WC run on stannite Cu2CdSiTe4, +2.4% uniaxial strain parallel to [110] finished: computed direct gap E_g,dir = 0.213 eV
PW91 run on CdZnCl4, sheet finished: E_vac − E_VBM = 7.92 eV
RPBE run on HfWN2 (P-6m2), P-6m2 order with 62% unlike pairs (remark: doubtful: it includes the strain energy of another functional's geometry) finished: heat of formation = -0.97 eV atom⁻¹
PBEsol run on titanium zirconium oxide Ti3ZrO8 (Pmm2, no. 25), fixed Hf3ZrO8 cell finished: average nearest-neighbor distance = 1.942 Å, mean distance d_avg of the 4 nearest atoms from the Ti site = 1.941 Å
MACE-MPA-0 (machine-learned potential) run on HfWO5 (Pmn21) finished: VRH shear modulus G = 66.93 GPa, isotropic Young's modulus in the Voigt–Reuss–Hill (VRH) scheme = 177.8 GPa, isotropic Poisson ratio (VRH) = 0.329, isotropic aggregate V_P = 6.066 km s⁻¹, transverse wave speed c_T in a polycrystalline solid = 3.066 km s⁻¹, θ_D from elastic constants = 417.4 K
WC run on gold copper oxide AuCu3O2 (R-3m, no. 166), at 2.5 GPa finished: effective mass of electrons = 0.69 mₑ
r2SCAN+rVV10 run on germanium-II finished: average volume per atom = 18.4 Å³/atom; vs measured: Ge (Fd-3m): volume 22.63 Å³/atom (298 K, diffraction)
LDA run on Ag-In compound AgIn2 (I4/mmm, no. 139), at 1.5 GPa finished: density of states within about 0.2 eV of the Fermi energy = 0.383 states/eV per atom, average electron speed at the Fermi level = 12.15 10⁵ m/s
LDA run on magnesium zinc oxide Mg2ZnO3 (P-3m1, no. 164), +1% uniaxial strain parallel to [0001] (remark: without LO-TO splitting) finished: maximum zone-center phonon frequency (no LO-TO splitting) = 631 cm-1
PBEsol run on diamond cubic Si (Fd-3m) finished: VRH shear modulus G = 61.61 GPa, isotropic Young's modulus in the Voigt–Reuss–Hill (VRH) scheme = 151.6 GPa, c11 = 156.4 GPa, c12 = 62.39 GPa, c44 = 73.82 GPa; vs measured: shear modulus 66.5 GPa, Young's modulus 170 GPa, C11 165.7 GPa (single crystal, 298 K, adiabatic), C12 63.9 GPa (diamond cubic, single crystal, 300 K, picosecond acoustics phonon imaging), C44 79 GPa (298 K)
PBE+U run on Li3FeAs2O8 (C2/c, no. 15) finished: total magnetic moment per atom = 0.36 μB/atom
PET-MAD-S 1.6 (machine-learned potential) run on Sn2Si4CGe5 (Cm, no. 8) finished: heat of formation = 0.24 eV atom⁻¹